DFT results

r²SCAN predicts that Re2NiOs (Ama2) has a formation energy from the elements of -0.1 eV per atom.
r²SCAN gives ScMn2Fe4Ga2Ge2Si2 (Immm) a magnetic moment per atom of 0.0 Bohr magnetons per atom.
r²SCAN gives Zr4NiPd (I422) a volumetric mass density of 7.62 g cm⁻³, an energy above the lowest-energy combination of other phases of 16 meV per atom, a cohesive energy (E_coh) of 5.63 eV per atom and a D(E_F) of 1.01 per eV per atom.
r²SCAN gives CoCrO(AsO4) (C2/c) a magnetic moment per atom of 0.0 Bohr magnetons per atom.
PBEsol gives TcCoNi (Pnma) a volumetric mass density of 10.52 g cm⁻³ and a D(E_F) of 0.90 per eV per atom.
r²SCAN gives Ti2Cu2In (P4/mbm) a V/N of 16 Å3/atom.
PBE gives LiSr2IO6 (Fm-3m) a V/N of 13 Å3/atom.
r²SCAN gives K4PbO3 (P21) a formation energy from the elements of -1.3 eV per atom.
PBE predicts that Cs2LiGdI6 (R-3m) has a formation energy from the elements of -1.5 eV per atom.
r²SCAN predicts that Cs2AgLuCl6 (Fm-3m) has a magnetic moment per atom of 0.0 Bohr magnetons per atom.
HSE06 gives Ba3SrTa2O9 (P-3m1) a formation energy from the elements of -3.1 eV per atom.
r²SCAN gives Pr2Lu3Au4 (P6_3/mcm) an incompressibility of 63 GPa.
PBEsol predicts that CsAu3Se2 (P-3m1) has a formation energy from the elements of -0.4 eV per atom.
HSE06 predicts that ordered Rb0.5Na0.5AuO2 (Cmmm) has a computed band gap of 2.9 eV.
r²SCAN gives Ti5CrSb2 (I4/mcm) a maximum local magnetic moment of 2.08 Bohr magnetons, a saturation magnetisation μ_0M_s of 0.00 T, a magnitude of the spin polarisation P at the Fermi energy of 0.0 % and an energy of the lowest non-ferromagnetic order relative to the ferromagnetic state of -22 meV per magnetic atom.
r2SCAN0 gives HeCs2SiF6 (Immm) a V/N of 19 Å3/atom.
r²SCAN gives Lu3SnB (Pm-3m) a volumetric mass density of 9.49 g cm⁻³, an energy above the lowest-energy combination of other phases of 32 meV per atom, a cohesive energy (E_coh) of 5.08 eV per atom and a D(E_F) of 0.25 per eV per atom.
r2SCAN+rVV10 gives Na3AlF6 (trisodium hexafluoroaluminate) (P2_1/c) a V/N of 11 Å3/atom. In experiments on it, the volume is 11.79 Å³/atom (295 K, diffraction).
LDA predicts that Rb2KGaF6 (Fm-3m) has a V/N of 16 Å3/atom.
rev-vdW-DF2 gives KAsSeS (Cc) a V/N of 29 Å3/atom.
PBE gives CoSn(BO3)2 (R-3) a formation energy from the elements of -1.8 eV per atom.
PBE predicts that FeTaO4 (iron orthotantalate) (I4_1md) has a volumetric mass density of 7.35 g cm⁻³, an energy above the lowest-energy combination of other phases of 46 meV per atom and a cohesive energy (E_coh) of 6.40 eV per atom.
r²SCAN gives Ba3SnSiS7 (P6_3) a volumetric mass density of 3.58 g cm⁻³, an energy above the lowest-energy combination of other phases of 73 meV per atom and a cohesive energy (E_coh) of 4.48 eV per atom.
r²SCAN predicts that Hf2Ru3Si (P6_3/mmc) has a volumetric mass density of 12.14 g cm⁻³, an energy above the lowest-energy combination of other phases of 195 meV per atom, a cohesive energy (E_coh) of 6.70 eV per atom and a D(E_F) of 0.62 per eV per atom.